Calculated properties

Na3AgO2 in Ibam was studied in r2SCAN shifted to the HSE06 gap, where its zero-frequency electronic refractive index equals 1.92, its electronic contribution to the dielectric constant equals 3.70, its n at 589 nm equals 2.01, its zero-frequency electronic birefringence Δn(0) equals 0.032, its double refraction for 589 nm light equals 0.045 and its direct absorption onset at α = 1 μm⁻¹ equals 3.20 eV.

Within r2SCAN shifted to the HSE06 gap, KNaReH9 in Pnma is found to have a zero-frequency electronic refractive index of 1.76, an electronic contribution to the dielectric constant of 3.10, a n at 589 nm of 1.79, a zero-frequency electronic birefringence Δn(0) of 0.012, a double refraction for 589 nm light of 0.012 and an Abbe's number of 40.

Within r2SCAN+rVV10 shifted to the HSE06 gap, RbTiSe3 in P-1 is found to have a zero-frequency electronic refractive index of 2.69, an electronic contribution to the dielectric constant of 7.21, a n at 589 nm of 3.51, a zero-frequency electronic birefringence Δn(0) of 0.702, a double refraction for 589 nm light of 1.985 and a direct absorption onset at α = 1 μm⁻¹ of 1.76 eV.

Tb(OH)2Br in P21/m was studied in r2SCAN+rVV10 shifted to the HSE06 gap, where its zero-frequency electronic refractive index equals 1.90, its electronic contribution to the dielectric constant equals 3.61, its n at 589 nm equals 1.93, its zero-frequency electronic birefringence Δn(0) equals 0.074, its double refraction for 589 nm light equals 0.077 and its Abbe's number equals 42.

HgSO4·3H2O in Cc was studied in r2SCAN+rVV10 shifted to the HSE06 gap, where its zero-frequency electronic refractive index equals 1.63, its electronic contribution to the dielectric constant equals 2.66, its n at 589 nm equals 1.65, its zero-frequency electronic birefringence Δn(0) equals 0.015, its double refraction for 589 nm light equals 0.016 and its Abbe's number equals 51.

C14H20O3S in C2 was studied in r2SCAN+rVV10 shifted to the HSE06 gap, where its zero-frequency electronic refractive index equals 1.65, its electronic contribution to the dielectric constant equals 2.71, its n at 589 nm equals 1.67, its zero-frequency electronic birefringence Δn(0) equals 0.156, its double refraction for 589 nm light equals 0.176 and its Abbe's number equals 37.

Within r2SCAN+rVV10 shifted to the HSE06 gap, Cs2ThBrCl5 in I4mm is found to have a zero-frequency electronic refractive index of 1.73, an electronic contribution to the dielectric constant of 2.99, a n at 589 nm of 1.75, a zero-frequency electronic birefringence Δn(0) of 0.011, a double refraction for 589 nm light of 0.013 and an Abbe's number of 40.

C26H22Ag2F14O4S2 in P-1 was studied in r2SCAN+rVV10 shifted to the HSE06 gap, where its zero-frequency electronic refractive index equals 1.67, its electronic contribution to the dielectric constant equals 2.79, its n at 589 nm equals 1.70, its zero-frequency electronic birefringence Δn(0) equals 0.165, its double refraction for 589 nm light equals 0.189 and its Abbe's number equals 30.

Within r2SCAN+rVV10 shifted to the HSE06 gap, C2H7N5O4 in P21/c is found to have a zero-frequency electronic refractive index of 1.80, an electronic contribution to the dielectric constant of 3.24, a n at 589 nm of 1.89, a zero-frequency electronic birefringence Δn(0) of 0.569, a double refraction for 589 nm light of 0.710 and an Abbe's number of 10.

AsI3 in R-3 was studied in r2SCAN+rVV10 shifted to the HSE06 gap, where its zero-frequency electronic refractive index equals 2.80, its electronic contribution to the dielectric constant equals 7.82, its n at 589 nm equals 3.21, its zero-frequency electronic birefringence Δn(0) equals 0.129, its double refraction for 589 nm light equals 0.203 and its Abbe's number equals 4.5. In experiments on it, the refractive index is 2.59 (D0_5 type, single crystal, in the basal plane) and the electronic permittivity is 3.9 (along c).

CsICl3 in I4/mmm was studied in r2SCAN+rVV10 shifted to the HSE06 gap, where its zero-frequency electronic refractive index equals 2.27, its electronic contribution to the dielectric constant equals 5.15, its n at 589 nm equals 3.02, its zero-frequency electronic birefringence Δn(0) equals 0.381, its double refraction for 589 nm light equals 1.174 and its direct absorption onset at α = 1 μm⁻¹ equals 2.37 eV.

Within r2SCAN shifted to the HSE06 gap, Zn3TeO6 in R-3 is found to have a zero-frequency electronic refractive index of 1.93, an electronic contribution to the dielectric constant of 3.71, a n at 589 nm of 1.96, a zero-frequency electronic birefringence Δn(0) of 0.004, a double refraction for 589 nm light of 0.004 and an Abbe's number of 35.

Within r2SCAN+rVV10 shifted to the HSE06 gap, BTe in R-3m is found to have a zero-frequency electronic refractive index of 2.92, an electronic contribution to the dielectric constant of 8.52, a n at 589 nm of 3.15, a zero-frequency electronic birefringence Δn(0) of 0.560, a double refraction for 589 nm light of 0.677 and a direct absorption onset at α = 1 μm⁻¹ of 3.44 eV.

Within r2SCAN+rVV10 shifted to the HSE06 gap, CsCaCuCl4 in P21/m is found to have a zero-frequency electronic refractive index of 1.74, an electronic contribution to the dielectric constant of 3.02, a n at 589 nm of 1.76, a zero-frequency electronic birefringence Δn(0) of 0.041, a double refraction for 589 nm light of 0.044 and an Abbe's number of 42.

Within r2SCAN+rVV10 shifted to the HSE06 gap, C10H6N8 in P21/c is found to have a zero-frequency electronic refractive index of 1.87, an electronic contribution to the dielectric constant of 3.51, a n at 589 nm of 1.95, a zero-frequency electronic birefringence Δn(0) of 0.542, a double refraction for 589 nm light of 0.606 and a direct absorption onset at α = 1 μm⁻¹ of 2.78 eV.

Within r2SCAN+U+rVV10 shifted to the HSE06 gap, FrTlMnCl4 in P21/m is found to have a zero-frequency electronic refractive index of 1.82, an electronic contribution to the dielectric constant of 3.30, a n at 589 nm of 1.86, a zero-frequency electronic birefringence Δn(0) of 0.046, a double refraction for 589 nm light of 0.051 and an Abbe's number of 30.

Within r2SCAN shifted to the HSE06 gap, Eu3RuO7 in Cmcm is found to have a zero-frequency electronic refractive index of 2.44, an electronic contribution to the dielectric constant of 5.93, a n at 589 nm of 2.71, a zero-frequency electronic birefringence Δn(0) of 0.076, a double refraction for 589 nm light of 0.141 and a direct absorption onset at α = 1 μm⁻¹ of 2.41 eV.

TlGeICl2 in Cm was studied in r2SCAN+rVV10 shifted to the HSE06 gap, where its zero-frequency electronic refractive index equals 2.52, its electronic contribution to the dielectric constant equals 6.33, its n at 589 nm equals 2.80, its zero-frequency electronic birefringence Δn(0) equals 0.731, its double refraction for 589 nm light equals 0.986 and its direct absorption onset at α = 1 μm⁻¹ equals 1.17 eV.

YMnF5 in C2/c was studied in r2SCAN+U shifted to the HSE06 gap, where its zero-frequency electronic refractive index equals 1.45, its electronic contribution to the dielectric constant equals 2.12, its n at 589 nm equals 1.46, its zero-frequency electronic birefringence Δn(0) equals 0.017, its double refraction for 589 nm light equals 0.018 and its Abbe's number equals 80.

Within r2SCAN shifted to the HSE06 gap, Pb2ScPaO6 in C2/m is found to have a zero-frequency electronic refractive index of 2.33, an electronic contribution to the dielectric constant of 5.41, a n at 589 nm of 2.42, a zero-frequency electronic birefringence Δn(0) of 0.063, a double refraction for 589 nm light of 0.080 and an Abbe's number of 19.

Within r2SCAN+rVV10 shifted to the HSE06 gap, C12H32Au2Cl8N2O6 in P-1 is found to have a zero-frequency electronic refractive index of 1.73, an electronic contribution to the dielectric constant of 3.00, a n at 589 nm of 1.78, a zero-frequency electronic birefringence Δn(0) of 0.215, a double refraction for 589 nm light of 0.268 and a direct absorption onset at α = 1 μm⁻¹ of 2.72 eV.

KTlIn2Te4 in I422 was studied in r2SCAN+rVV10 shifted to the HSE06 gap, where its zero-frequency electronic refractive index equals 3.00, its electronic contribution to the dielectric constant equals 8.98, its n at 589 nm equals 3.65, its zero-frequency electronic birefringence Δn(0) equals 0.217, its double refraction for 589 nm light equals 0.166 and its direct absorption onset at α = 1 μm⁻¹ equals 2.05 eV.

RbSCl3 in P-1 was studied in r2SCAN+rVV10 shifted to the HSE06 gap, where its zero-frequency electronic refractive index equals 1.85, its electronic contribution to the dielectric constant equals 3.42, its n at 589 nm equals 1.91, its zero-frequency electronic birefringence Δn(0) equals 0.447, its double refraction for 589 nm light equals 0.516 and its Abbe's number equals 19.

Within r2SCAN+rVV10 shifted to the HSE06 gap, TlHCl4 in C2/c is found to have a zero-frequency electronic refractive index of 1.83, an electronic contribution to the dielectric constant of 3.35, a n at 589 nm of 1.89, a zero-frequency electronic birefringence Δn(0) of 0.157, a double refraction for 589 nm light of 0.173 and an Abbe's number of 17.

Bi2(AsO5)(OH) in Cm was studied in r2SCAN shifted to the HSE06 gap with spin–orbit coupling, where its zero-frequency electronic refractive index equals 2.18, its electronic contribution to the dielectric constant equals 4.74, its n at 589 nm equals 2.25, its zero-frequency electronic birefringence Δn(0) equals 0.180, its double refraction for 589 nm light equals 0.206 and its Abbe's number equals 23.

Sr3Mn2Cu2Sb4 in P-3m1 was studied in r2SCAN+rVV10 shifted to the HSE06 gap, where its zero-frequency electronic refractive index equals 3.27, its electronic contribution to the dielectric constant equals 10.7, its n at 589 nm equals 4.30, its zero-frequency electronic birefringence Δn(0) equals 0.199, its double refraction for 589 nm light equals 0.142 and its direct absorption onset at α = 1 μm⁻¹ equals 1.58 eV.

Cu2ZnSiSe2S2 in C2 was studied in r2SCAN shifted to the HSE06 gap, where its zero-frequency electronic refractive index equals 2.61, its electronic contribution to the dielectric constant equals 6.81, its n at 589 nm equals 2.86, its zero-frequency electronic birefringence Δn(0) equals 0.084, its double refraction for 589 nm light equals 0.088 and its direct absorption onset at α = 1 μm⁻¹ equals 2.16 eV.

Within r2SCAN shifted to the HSE06 gap, AgZnRuF6 in P-31c is found to have a zero-frequency electronic refractive index of 1.63, an electronic contribution to the dielectric constant of 2.66, a n at 589 nm of 1.66, a zero-frequency electronic birefringence Δn(0) of 0.045, a double refraction for 589 nm light of 0.052 and a direct absorption onset at α = 1 μm⁻¹ of 2.68 eV.

K4V2O7 in C2/m was studied in r2SCAN shifted to the HSE06 gap, where its zero-frequency electronic refractive index equals 1.75, its electronic contribution to the dielectric constant equals 3.08, its n at 589 nm equals 1.79, its zero-frequency electronic birefringence Δn(0) equals 0.107, its double refraction for 589 nm light equals 0.112 and its Abbe's number equals 29.

Ni15O16 in R-3m was studied in r2SCAN+U shifted to the HSE06 gap, where its zero-frequency electronic refractive index equals 2.36, its electronic contribution to the dielectric constant equals 5.56, its n at 589 nm equals 2.59, its zero-frequency electronic birefringence Δn(0) equals 0.224, its double refraction for 589 nm light equals 0.328 and its direct absorption onset at α = 1 μm⁻¹ equals 1.88 eV.

Sr5La3Mn4W4O24 in P1 was studied in r2SCAN+U shifted to the HSE06 gap, where its zero-frequency electronic refractive index equals 2.26, its electronic contribution to the dielectric constant equals 5.09, its n at 589 nm equals 2.26, its zero-frequency electronic birefringence Δn(0) equals 0.027, its double refraction for 589 nm light equals 0.174 and its direct absorption onset at α = 1 μm⁻¹ equals 1.43 eV.

Fr2Fe2Cl7 in Cm was studied in r2SCAN+U+rVV10 shifted to the HSE06 gap, where its zero-frequency electronic refractive index equals 1.72, its electronic contribution to the dielectric constant equals 2.94, its n at 589 nm equals 1.99, its zero-frequency electronic birefringence Δn(0) equals 0.067, its double refraction for 589 nm light equals 0.677 and its direct absorption onset at α = 1 μm⁻¹ equals 2.18 eV.